Simulation summary

formula & space group & system & theory & result & lab value \\
\hline
nickel oxide & Fm-3m, No. 225 & - & DFT-HSE06 & E_f -1.48 eV/atom & formation enthalpy -57.5 kcal/mol (298 K) \\
scheelite calcium tungstate & - & - & HSE06+D3 & isotropic modulus of rigidity 38.0 GPa; polycrystalline elastic modulus E 99.5 GPa; ν_iso 0.308; elastic stiffness coefficient c11 159 GPa; elastic stiffness coefficient c12 71.2 GPa; elastic stiffness coefficient c13 46.8 GPa & shear modulus 37.23 GPa (tetragonal, 293 K, Hill average of single-crystal elastic constants), Young's modulus 96 GPa, Poisson's ratio 0.299 (tetragonal, 293 K, Hill average of single-crystal elastic constants), C11 141 GPa (scheelite, single crystal, 298 K), C12 55.4 GPa (single crystal, 293 K), C13 50.4 GPa (single crystal, 293 K) \\
ZnWO4 & P2/c & - & HSEsol & a-axis lattice constant 4.649 angstrom; b lattice parameter 5.678 angstrom; lattice parameter c 4.875 angstrom; unit-cell angle β 90.61 ° & a = 4.689 Å (single crystal, 293 K, single-crystal X-ray diffraction, on the paper's own axes) \\
BaO8SeV2 & Pnma, No. 62 & geometry: r2SCAN & mTASK & theoretical energy gap 2.60 eV & band gap 2.13 eV (powder, UV-vis diffuse reflectance) \\
filled skutterudite CeFe4P12 & - & - & DFT-PBE & elastic stiffness coefficient c33 350 GPa; elastic stiffness coefficient c44 127 GPa; elastic stiffness coefficient c66 127 GPa & - \\
CdI2-type cobalt(II) iodide & - & - & vdW-DF-cx & E_f -0.01 eV/atom & formation enthalpy -88.7 kJ/mol, or -0.306 eV/atom (298 K) \\
spinel iron chromium sulfide & Fd-3m, No. 227 & - & BEEF-vdW & E_f -0.68 eV/atom & formation enthalpy -488 kJ/mol (at 298 K, by galvanic cell measurements) \\
pyrite-type nickel diselenide & Pa-3, No. 205 & - & B3LYP & E_f -0.41 eV/atom & formation enthalpy -108.9 kJ/mol (298 K, quoted from Gmelin's Handbook of Inorganic Chemistry) \\